Computed values

Calculations on B2 ErAu with vdW-DF2 yield a V/N of 24.5 Å³/atom. Measurements on ErAu (Pm-3m) find a volume of 22.08 Å³/atom (diffraction).
Calculations on Heusler Co₂TiSi with PBE+D3 yield a ΔEf of -0.75 eV per atom. Experiment gives it a formation enthalpy of -245.6 kJ/mol (powder, 298 K, high-temperature direct synthesis calorimetry).
With r²SCAN, we obtain for CdSb-type ZnSb a second-order elastic constant C33 of 104 GPa, a second-order elastic constant C44 of 23.0 GPa and a second-order elastic constant C66 of 37.6 GPa.
Calculations on beta-MnB with r²SCAN yield a ΔEf of -0.47 eV per atom. When it is measured, the formation enthalpy is -75.3 kJ/mol (298 K).
Calculations on full-Heusler Ru₂VSi with HSE06+D3 (remark: in its own antiferromagnetic order) yield a total magnetic moment per atom of 0.00 μ_B/atom.
Calculations on Ca2N (R-3m) with revPBE, Reuss's bound, as under hydrostatic pressure yield an incompressibility of 30 GPa. As measured, it has a bulk modulus of 45 GPa (synchrotron powder XRD in a diamond-anvil cell at room temperature).
With BEEF-vdW, we obtain for CsCl-type YCu a ΔEf of -0.28 eV per atom. When YCu (Pm-3m) is measured, the formation enthalpy is -39 kJ/mol.
Calculations on otavite (CdCO₃) with MS2 yield a calculated energy gap of 3.11 eV.